First-principles data

According to optB88-vdW, TaWAs2 in Pmm2 has an average volume per atom of 17.2 Å^3/atom.
According to DFT (PBE), ZrMn2Fe4Al6 in Immm has a maximum local spin moment of 2.360 μB.
At the DFT (PBEsol) level, MnTe (manganese(II) telluride) in P6$_3$/mmc ([0001]–[1-100] shear strain: +2.25%) shows a ⟨v$_F$⟩ of 3.309 10⁵ m/s, a maximum local spin moment of 3.743 μB, a ΔE vs. the undeformed cell of 1.062 meV atom⁻¹ and a tangential stress of 0.721 GPa. When unstrained MnTe (NiAs type, P63/mmc) is measured, the ordered moment is 5 μB (for Mn).
At the hybrid DFT (HSE06) level, a 2D slab of MnBr$_2$ (manganese dibromide) shows a maximum local spin moment of 4.577 μB.
At the optB88-vdW level, InGaAsSb in P3m1 shows a calculated electronic band gap of 0.00 eV.
At the optB88-vdW level, Pd$_2$NBr in P4$_2$ shows a density of states within about 0.4 eV of the Fermi energy of 0.602 states/eV per atom.
At the DFT (PBEsol) level, a sheet of FeCrO4 shows a density of states within about 0.2 eV of the Fermi energy of 1.075 states/eV per atom, a spin polarization near E$_F$ of -21.57 % and a maximum local spin moment of 1.944 μB.
At the SCAN level, HfTiO$_4$ (hafnium titanate) in P-4m2 shows an average volume per atom of 10.3 Å^3/atom.
At the DFT (r2SCAN) level, MnPS3 in C2/m shows a maximum local spin moment of 4.355 μB. Measurements on it find an ordered moment of 4.43 μB (for Mn, by neutron diffraction).
According to DFT (PBEsol), TiGe$_2$O$_6$ in C222 has a lowest zone-centre optic mode frequency (negative when imaginary) of -80.42 1/cm.
At the DFT (PBE) level, HfSiO4 in Cmmm (-0.75% uniaxial strain along [001]) shows a ΔE vs. the undeformed cell of 0.630 meV atom⁻¹ and a tension-positive uniaxial stress of -2.756 GPa.
According to DFT (PBE), Ag$_2$Sb$_2$O$_3$Se$_3$ in R3 (pressure: 4 GPa) has an average volume per atom of 19.5 Å^3/atom.